With GW (G0W0 from PBE), we obtain for VScAs₂Br₂ (No. 6) (+0.5% [010] uniaxial strain) a computed energy gap of 1.00 eV.
Calculations on RuLaBa₂O₆ (No. 148) (at a pressure of 1.5 GPa) with DFT-PBE yield a computed energy gap of 0.31 eV.
With vdW-DF-cx, we obtain for PdTa₂S₆ (No. 12) (shear strain of +3.38% between the [010] and [001] directions) a computed energy gap of 0.00 eV. Experiment gives PdTa2S6 (C2/m) a band gap of 0.82 eV (nanostructure, 3 layers).
With r2SCAN+D3(BJ), we obtain for MoSeS (No. 12) a computed energy gap of 0.98 eV. In experiments on MoSeS (Janus 1H monolayer, P3m1), the optical gap is 1.75 eV (monolayer, 77 K, photoluminescence).
With PW91, we obtain for ZnHgS₂ (No. 156) ((101̄0) biaxial strain, ε = +1%) a computed energy gap of 0.38 eV.
Calculations on wurtzite ZnS (P63mc) (-3.6% biaxial strain in the (11-20) plane, other dimensions held) with HSE06@PBE yield a computed energy gap of 3.57 eV. In experiments on unstrained ZnS (2H, P63mc), the band gap is 3.91 eV (2 K, gap at Gamma).
With RPBE, we obtain for MoTaGeSi₃ (No. 38) ((001) biaxial strain, ε = +1.5%) a computed energy gap of 0.00 eV.
Calculations on hexagonal La₂O₃ (No. 164) (at a pressure of 3 GPa) with PBE0@PBE yield a computed energy gap of 6.51 eV. Experimentally, La2O3 (P-3m1) at ambient pressure has a band gap of 5.4 eV.
With HSEsol, we obtain for CrAgS₂ (No. 160) (ferromagnetic) a computed energy gap of 1.76 eV.
Calculations on ZrHf (No. 187) ((0001) biaxial strain, ε = +3%) with DFT (LDA) yield a computed energy gap of 0.00 eV.
Calculations on MoZrO₅ (No. 6) ((010) biaxial strain, ε = +2%) with PBE0@PBE yield a computed energy gap of 3.31 eV.
Calculations on Cu₅Ag₃O₄ (No. 8) (ε = +1.6% along [001], all other strain components zero) with DFT-PBEsol yield a computed energy gap of 0.28 eV.
Calculations on AlSc₄YN₆ (No. 99) ((001) biaxial strain, ε = -1%) with vdW-DF-C09 yield a computed energy gap of 0.00 eV.
With LDA (VWN), we obtain for Pt₃PbS₄ (No. 47) a computed energy gap of 0.00 eV.
Calculations on GaSe (No. 194) (lattice fixed to that of GaS) with DFT-HSE06 yield a computed energy gap of 1.52 eV. Experiment gives unstrained GaSe (P63/mmc) a band gap of 2.0 eV.
Calculations on GeSi₁₁C₂ (No. 160) ((0001) biaxial strain, ε = +1.2%) with TPSS yield a computed energy gap of 0.00 eV.